We ran r²SCAN on the (110) face of chalcopyrite MgSiP2 (12.2 Å thick layer) and found that its computed smallest direct gap is 1.414 eV. When bulk MgSiP2 (chalcopyrite, I-42d) is measured, the band gap is 2.03 eV (298 K, pseudodirect, E perpendicular to c, photoconductivity).
When a sheet of In4Ga2Se5S (space group Cm) (1 layer) is calculated with HSE06@PBE, the computed smallest direct gap is 2.567 eV.
We ran HSE06@PBE on ordered Mg0.5Zn0.5O (space group P3m1, no. 156) and found that its computed smallest direct gap is 3.588 eV. In experiments on Mg0.5Zn0.5O (alloy, P63mc), the band gap is 4.5 eV (film).
We ran HSE06@PBE on ordered In0.75Ga0.25Se0.75S0.25 (space group Cm, no. 8) and found that its computed smallest direct gap is 1.183 eV.
When the (110) surface of HfSiO4 (space group I41/amd) (7.0 Å film) is calculated with GGA-PBE, the computed smallest direct gap is 4.313 eV.
When the (11-20) face of GaBN2 (space group R3m, no. 160) (4.3 Å thick layer) is calculated with GGA-PBEsol, the computed smallest direct gap is 0.716 eV.
When the (001) face of tetragonal WBaO4 (9.7 Å thick layer) is calculated with HSE06@PBE, the computed smallest direct gap is 6.275 eV.
When the (11-20) face of Li2HCl (space group R-3m, no. 166) (11.6 Å thick layer) is calculated with HSE06@PBE, the computed smallest direct gap is 4.764 eV.
When the (10-11) surface of Li2ZrN2 (space group P-3m1) (10.0 Å film) is calculated with revPBE, the computed smallest direct gap is 1.571 eV.
We ran PBE+D3(BJ) on a sheet of Bi2Sb4Se3Te6 (space group C2/m) (2 layers) and found that its computed smallest direct gap is 0.503 eV.
When the (11-20) face of ordered Mg0.5Zn0.5Se (space group P3m1, no. 156) (6.1 Å thick layer) is calculated with HSE, the computed smallest direct gap is 3.531 eV.
We ran rVV10 on a 2D form of Sc2Se2Te (space group R-3m, no. 166) (number of layers: 3) and found that its computed smallest direct gap is 1.346 eV.